formula  space group  system  theory  average lattice thermal conductivity at room temperature from the Boltzmann transport equation with r2SCAN [W/(m·K)]  minimum principal component of κph(300 K) from the BTE at the r²SCAN level [W/(m·K)]  max/min LTC anisotropy at room temperature (DFT-r2SCAN + BTE)  mean relative phonon linewidth at room temperature (BTE, r2SCAN) [%]  off-diagonal fraction κOD/κL at room temperature (BTE, r2SCAN) [%]  measured
aluminum tantalate  #109  temperature: 300  Boltzmann equation in r2SCAN  10.90  10.60  1.04  1.90  4.42  AlTaO4 (C2/m): thermal conductivity = 3.9 W/(m K) (polycrystal, 94.5% dense, 298 K, laser flash with DSC heat capacity)